First-principles data

We ran r2SCAN on the strontium copper antimonide SrCuSb in P63/mmc (+3% (0001) biaxial strain) and found that its volume is 27.2 Å³/atom.

We ran GFN1-xTB (tight binding) on cubic BN (-1.5% strain applied along the [111] axis) and found that its energy relative to the unstrained cell is 4.033 meV/atom and its uniaxial stress, positive in tension is -14.76 GPa.

When ordered Cd0.5Hg0.5Cl2 in P-4m2 is calculated with SCAN, the theoretical smallest direct gap is 2.332 eV.

When SnPbGe2 in P3m1 is calculated with PET-OMAD-S (machine-learned potential) (remark: without LO-TO splitting), the highest zone-center phonon is 210 cm-1.

We ran MACE-MPA-0 (machine-learned potential) on PtCo3GeSi3 in Pm (-1.2% (001) biaxial strain) and found that its volume is 12.8 Å³/atom.

When LiAsCr4O8 in Imm2 is calculated with PW91, the magnetic moment is 0.00 μB/atom.

We ran PBE on PdAg2Cu3Sn2 in Pm (+3% shear strain between [010] and [001]) and found that its density of states within about 0.2 eV of the Fermi level is 0.303 states/eV per atom, its energy relative to the unstrained cell is 1.409 meV/atom and its shear stress is 0.915 GPa.

When cubic perovskite PbHfO3 is calculated with HSEsol, the theoretical band gap is 3.42 eV. Experiment gives PbHfO3 (perovskite, Pbam) a band gap of 3.4 eV (optical measurement).

When the tin zirconium oxide SnZrO3 in Pm-3m (relaxed from Pmmm) is calculated with PBE, the energy relative to the Pm-3m structure is 0.00 meV/atom.

We ran HSE06 on Ba2FeNbO6 in P4/mmm (P4/mmm order with 67% unlike pairs) and found that its magnetic moment is 0.50 μB/atom.

We ran optB88-vdW on NaCl-type KBr and found that its volume is 35.4 Å³/atom. When it is measured, the volume is 35.69 Å³/atom (diffraction).

We ran PET-OMat-S (machine-learned potential) on the indium gallium aluminum arsenide InGa4AlAs6 in P3m1 and found that its lowest optical phonon at the zone centre (negative if imaginary) is 33.07 cm⁻¹.

When a two-dimensional (2D) nanosheet of WVS2Se2 (using the WMoS2Se2 cell parameters) is calculated with PBE, the magnetic moment is 0.01 μB/atom.

When intermetallic Fe4CoPtNi4 in Pm (+3% (001) biaxial strain) is calculated with PBEsol, the density of states within about 0.2 eV of the Fermi level is 0.916 states/eV per atom, the spin polarisation near the Fermi level is -60.77 % and the largest spin moment on one atom is 2.851 μB.

We ran r2SCAN on ordered BaZr0.5Ti0.5O3 in P4/mmm (+1% strain applied along the [001] axis) and found that its volume is 13.9 Å³/atom.

When CdHgSTe in P3m1 (+1% uniaxial strain along [0001]) is calculated with PBEsol+D3, the volume is 28.9 Å³/atom.